Volume: calculated and measured

(NH4)2VF5 (Pnma)
- calculated, r2SCAN+U+rVV10: 8.02 Å³/atom
- experiment: 8.23 Å³/atom (93 K, diffraction)

L12 ScIn3
- calculated, PET-MAD-S 1.6 (machine-learned potential): 22.57 Å³/atom
- calculated, r2SCAN: 22.65 Å³/atom
- calculated, WC: 22.09 Å³/atom
- calculated, PW91: 23.43 Å³/atom
- calculated, PBEsol: 22.08 Å³/atom
- experiment: 22.18 Å³/atom (diffraction)

C6H5BrN2O (P21/c)
- calculated, r2SCAN+rVV10: 11.13 Å³/atom
- experiment: 11.86 Å³/atom (293 K, diffraction)

C10H4F2O2S (Pnma)
- calculated, PET-OMAD-S+D3(BJ) (machine-learned potential): 10.78 Å³/atom
- calculated, rVV10: 11.03 Å³/atom
- calculated, r2SCAN+D3(BJ): 11.09 Å³/atom
- calculated, HSE06+D3: 11.39 Å³/atom
- calculated, r2SCAN+rVV10: 10.89 Å³/atom
- experiment: 11.22 Å³/atom (120 K, diffraction)

cubic Laves phase GdPt2
- calculated, HSE06: 18.83 Å³/atom
- calculated, LDA: 17.99 Å³/atom
- calculated, PBE: 19.21 Å³/atom
- calculated, revPBE+D3: 18.24 Å³/atom
- calculated, PBE0: 18.86 Å³/atom
- experiment: 18.54 Å³/atom (diffraction)

BaCdO2 (Pnma)
- calculated, HSE06: 16.89 Å³/atom
- calculated, PBEsol: 16.51 Å³/atom
- calculated, r2SCAN: 16.92 Å³/atom
- calculated, LDA: 15.97 Å³/atom
- calculated, SevenNet-l3i5 (machine-learned potential): 17.72 Å³/atom
- experiment: 16.86 Å³/atom (diffraction)

CuVO(SeO3)2 (P21/c)
- calculated, r2SCAN+rVV10: 13.03 Å³/atom
- calculated, r2SCAN+U: 13.61 Å³/atom
- calculated, r2SCAN+U+rVV10: 13.04 Å³/atom
- experiment: 13.36 Å³/atom (diffraction)

La3CuGeS7 (P63)
- calculated, r2SCAN: 22.94 Å³/atom
- calculated, HSE06: 22.76 Å³/atom
- calculated, r2SCANh: 22.88 Å³/atom
- calculated, PBEsol: 21.96 Å³/atom
- calculated, PET-OMat-S (machine-learned potential): 23 Å³/atom
- experiment: 22.41 Å³/atom (296 K, diffraction)

C7H7ClN2 (P-1)
- calculated, r2SCAN+rVV10: 10.15 Å³/atom
- experiment: 10.85 Å³/atom (298 K, diffraction)

Sc2(SeO3)3 (P63/m)
- calculated, r2SCAN+rVV10: 15.15 Å³/atom
- calculated, HSE06: 16.56 Å³/atom
- calculated, r2SCAN: 15.9 Å³/atom
- experiment: 15.68 Å³/atom (diffraction)

Be3(PO4)2·2H2O (C2/c)
- calculated, r2SCAN+rVV10: 8.91 Å³/atom
- calculated, the RPA on the volume (on r2SCAN's orbitals): 9.08 Å³/atom
- calculated, r2SCAN: 9.11 Å³/atom
- experiment: 9.15 Å³/atom (diffraction)

FeCN2 (P63/mmc)
- calculated, r2SCAN+rVV10: 10.06 Å³/atom
- calculated, PBE: 10.16 Å³/atom
- calculated, r2SCAN: 10.2 Å³/atom
- experiment: 10.87 Å³/atom (293 K, diffraction)

Li2CdP4O12 (Pnma)
- calculated, r2SCAN: 11.96 Å³/atom
- experiment: 11.89 Å³/atom (diffraction)

NH4HF2 (Pmna)
- calculated, r2SCAN+rVV10: 7.36 Å³/atom
- experiment: 7.87 Å³/atom (diffraction)

rhombohedral perovskite LaCuO3
- calculated, r2SCAN: 11.48 Å³/atom
- calculated, PBEsol: 11.3 Å³/atom
- calculated, LDA: 11.13 Å³/atom
- calculated, PBE: 11.82 Å³/atom
- calculated, HSE06: 11.42 Å³/atom
- experiment: 11.54 Å³/atom (diffraction)

Tb2RuGe2 (C2/m)
- calculated, PBE: 21.03 Å³/atom
- calculated, r2SCAN: 20.72 Å³/atom
- experiment: 20.61 Å³/atom (diffraction)